beta-AlCo
functional: LDA
bulk modulus K: 208 GPa
observed: bulk modulus = 162 GPa

TlNO2 (space group P3121), under biaxial strain of +1.2% in the (0001) plane
functional: PBEsol
directionally averaged hole effective mass (harmonic mean): 1.373 m_e
energy difference ΔE with respect to the unstrained lattice: 0.317 meV per atom
mean in-plane stress (negative in compression): 0.511 GPa

VFe2 (space group I4/mmm)
functional: SevenNet-0 (machine-learned potential)
V/N: 11.4 Å³/atom

Pd2CuGa (space group P4/mmm)
functional: r2SCAN
remark: without LO-TO splitting
ω_max(Γ): 225 cm⁻¹

C5H5FBrN (space group P21/m)
functional: r2SCAN+D4
ΔH_f: -0.32 eV atom⁻¹

Sc3Sn (space group Pm-3m)
functional: r2SCAN
electronic density of states near the Fermi level (within about 0.2 eV): 2.036 states/eV per atom
mean magnitude of the group velocity on the Fermi surface: 1.929 10⁵ m/s
G_VRH: 29.78 GPa
E_Hill: 77.85 GPa
single-crystal elastic constant C11: 91.92 GPa
single-crystal elastic constant C12: 55.00 GPa

TaVMo (space group Imma)
functional: r2SCAN+SOC
theoretical band gap E_g: 0.00 eV

CuNaI6 (space group P-1)
functional: HSE06
ΔH_f: -0.46 eV atom⁻¹

NaLiZrF6 (space group P312)
functional: PET-OMat-S (machine-learned potential)
G_VRH: 25.17 GPa
E_Hill: 64.47 GPa
single-crystal elastic constant C11: 75.63 GPa
single-crystal elastic constant C12: 31.03 GPa
single-crystal elastic constant C13: 34.92 GPa
single-crystal elastic constant C33: 89.73 GPa

Cu4Se3 (space group I41/amd)
functional: PBEsol
ΔH_f: 0.10 eV atom⁻¹

Hf2MnSe3S3 (space group Cm)
functional: rVV10
average of the 6 shortest interatomic distances from the Hf site: 2.613 Å

SnPbO3 (space group C2/m), under biaxial strain of -1.5% in the (001) plane
functional: r2SCAN+rVV10
longest Sn bond length in the first coordination shell: 2.153 Å
lattice strain Δd/d_0 of the (001) planes: 1.149 %

C16H8N2 (space group P-1)
functional: r2SCAN+D3(BJ)
electron band mass: 2.13 m_e

Mg2PtO4 (space group Cmmm)
functional: r2SCAN
remark: without LO-TO splitting
ω_max(Γ): 597 cm⁻¹

Sn2AgNi3Sb (space group Cm), at p = 4 GPa
functional: PBEsol
V/N: 16.4 Å³/atom

Mg2MoN3 (space group C2/c)
functional: r2SCAN
V/N: 11.7 Å³/atom